Q: What does r2SCAN meta-GGA give for a (11-20)-oriented hexagonal Pb2RbAsBr2 surface [P-6m2] (8.6 Å thick film)?
A: The theoretical minimum direct energy gap is 1.151 eV.

Q: What does PBE0@PBE give for the (11-20) surface of Ga2AlP2As [P3m1] (9.8 Å film)?
A: The theoretical minimum direct energy gap is 2.477 eV.

Q: What does PBE0@PBE give for a (11-20)-oriented rhombohedral CaSrSTe surface [R3m] (6.6 Å thick film)?
A: The theoretical minimum direct energy gap is 2.829 eV.

Q: What does PW91 give for a (11-20)-oriented trigonal Ge4Si3C surface [P3m1] (7.6 Å thick film)?
A: The theoretical minimum direct energy gap is 0.543 eV.

Q: What does HSE06@PBE give for the (0001) surface of alpha-quartz SiO2 [P3121] (5.5 Å film)?
A: The theoretical minimum direct energy gap is 5.519 eV.
Experimentally, bulk SiO2 (P42/mnm) has an optical gap of 8.75 eV (single crystal, 290 K, optical absorption threshold).

Q: What does revTPSS give for a (10-10)-oriented w-aluminum nitride surface (10.8 Å thick film)?
A: The theoretical minimum direct energy gap is 2.819 eV.
As measured, bulk AlN (wurtzite, P63mc) has a band gap of 6.02 eV (298 K).

Task: estimate the GGA-PBE result for γ-SnF2 [P41212].
Answer: theoretical minimum direct energy gap 3.733 eV

Q: What does HSE06@PBE give for the (100) face of tetragonal hafnium silicate (HfSiO4) [I-4m2] (7.5 Å thick film)?
A: The theoretical minimum direct energy gap is 5.354 eV.

Task: estimate the HSE06@PBE result for a sheet of Si4H (outermost H replaced by F).
Answer: theoretical minimum direct energy gap 2.202 eV

Task: estimate the PBE+D3(BJ) result for corundum-type indium oxide [R-3c].
Answer: theoretical minimum direct energy gap 1.229 eV
As measured, In2O3 (cubic bixbyite, Ia-3) has a band gap of 2.7 eV (single crystal, photoemission).

Q: What does HSE06@PBE give for a sheet of hexagonal GaInSe2 [P63mc] (layer number N = 1)?
A: The theoretical minimum direct energy gap is 2.462 eV.

Q: What does PBE0@PBE give for a sheet of trigonal SnSSe [P3m1] (2-layer)?
A: The theoretical minimum direct energy gap is 2.544 eV.

Q: What does HSE06 hybrid DFT give for Te2GeO6 [P21/c]?
A: The theoretical minimum direct energy gap is 5.333 eV.

Q: What does HSE06@PBE give for a (100)-oriented tetragonal SnGeO4 surface [P-421m] (6.9 Å thick film)?
A: The theoretical minimum direct energy gap is 3.424 eV.

Q: What does HSE06 hybrid DFT give for the (110) face of tetragonal titanium disulfide (TiS2) [I-42d] (9.6 Å thick film) (remark: doubtful: the cells may differ in a second way, such as a distortion that only some of them made, so their differences needn't come from the stated change)?
A: The theoretical minimum direct energy gap is 2.119 eV.

Task: estimate the GGA-PBEsol result for rhombohedral AlIn4P5 [R3m].
Answer: theoretical minimum direct energy gap 0.680 eV
In the lab, Al0.2In0.8P (P63mc) shows a band gap of 1.8 eV (nanostructure, 300 K, broad cathodoluminescence peak assigned to the shell).